Simulation summary

simple cubic Sb
functional: DFT-PBE
volume: 30.2 Å³/atom
expt.: volume 31.55 Å³/atom (diffraction)

NiPt in P-6m2
functional: DFT-r2SCAN
volume: 13.4 Å³/atom

Sn2Ge3SiN8 in C2
functional: DFT-PBE
volume: 12.4 Å³/atom

O₆PbSn₂Zr in P4/mmm, No. 123
functional: DFT-PBEsol
volume: 14.7 Å³/atom

PdRuSi2 in P21/m, +1% biaxial strain in the (001) plane
functional: DFT-PBE
volume: 14.4 Å³/atom

WZ AsGa
functional: bond-order (force field)
volume: 22.7 Å³/atom
expt.: AsGa (F-43m): volume 22.59 Å³/atom (diffraction)

gamma-CMo in P-6m2, No. 187, +1% uniaxial strain along [0001]
functional: DFT-r2SCAN
volume: 10.4 Å³/atom

orthorhombic O₅V₂ in Pmmn, No. 59
functional: BLYP
remark: doubtful: it relaxed to a cell whose proportions differ from the given one's by over 8%
volume: 14.6 Å³/atom
expt.: volume 12.80 Å³/atom (292 K, diffraction)